With GGA-PBEsol, we obtain for hexagonal HfV6Sn6 (P6/mmm) a formation energy of -0.23 eV/atom.
With r²SCAN+SOC, we obtain for the (110) surface of Ta5Mo4Pt (P4/mmm) (4.6 Å film) (remark: doubtful: it includes the strain energy of another functional's geometry) a surface energy of 2.71 J/m2.
Calculations on a neutral vacancy on the Bi sublattice in cubic Ba3Bi4O12 (Im-3) (vs. pure elements, 38 atoms/cell) with SevenNet-l3i5 (machine-learned potential) yield a formation energy of 6.39 eV.
Calculations on Si incorporated on the As sublattice in hexagonal Ta4C2SbAs (P-6m2) (substituted fraction x = 1/4) with r²SCAN+D3(BJ)-ATM+SOC yield a density of states within about 0.4 eV of the Fermi level of 0.344 states/eV per atom.
With r²SCAN, we obtain for Sb incorporated on the Se sublattice in a sheet of InGaSeTe (substituted fraction x = 1/9) (remark: doubtful) a work function of 5.74 eV.
With GGA-PBEsol, we obtain for the orthorhombic NbWB(100) surface (Cmcm) (thickness t = 6.5 Å) a calculated band gap of 0.00 eV.
With GGA-PBEsol, we obtain for tetragonal CrPd5P (P4/mmm) a density of states within about 0.4 eV of the Fermi level of 0.701 states/eV per atom, a spin polarisation near the Fermi level of 72.30 % and a largest spin moment on one atom of 3.188 μB.
Calculations on the (11-20) surface of Sr2RhGa (R3m) (4.3 Å film) with vdW-DF-cx yield a work function of 1.84 eV.
With GGA-PBEsol, we obtain for tetragonal Mg6AuZn (I4/mmm) a density of states within about 0.2 eV of the Fermi level of 0.348 states/eV per atom, a shear modulus (Hill average) of 16.31 GPa, a Young's modulus (Hill average) of 43.94 GPa, an elastic constant C11 of 90.22 GPa, an elastic constant C12 of 14.25 GPa and an elastic constant C13 of 46.52 GPa.
Calculations on Bi2PbSnO6 (R3) with HSE yield an electron effective mass of 0.82 m_e.
With AM05+SOC, we obtain for Bi incorporated on the Te sublattice in orthorhombic RhGeTe (Pbca) (substituted fraction x = 1/8) (remark: doubtful: it includes the strain energy of another functional's geometry) a substitution energy of 0.99 eV.
With LAK, we obtain for the rhombohedral scandium(III) telluride(0001) surface (R-3c) (thickness t = 13.2 Å) (remark: doubtful: it includes the strain energy of another functional's geometry) a surface energy of 0.06 J/m2.
With r²SCAN, we obtain for orthorhombic copper germanium selenide (Cmc21) a formation energy of -0.29 eV/atom. In the lab, Cu2GeSe3 (Cc) shows a formation enthalpy of -173.9 kJ/mol (powder, 298 K, EMF with a solid Cu+ electrolyte).
With HSE, we obtain for tetragonal LaMo2Si2C (P4/mmm) a formation energy of -0.53 eV/atom.
Calculations on rhombohedral Mg4RhPd2Ag (R-3m) with r²SCAN yield a density of states within about 0.4 eV of the Fermi level of 0.384 states/eV per atom.
With GGA-PBEsol, we obtain for K incorporated on the Sr sublattice in tetragonal Sr2ScPd7P3 (I-4m2) (substituted fraction x = 1/4) a density of states within about 0.4 eV of the Fermi level of 0.429 states/eV per atom.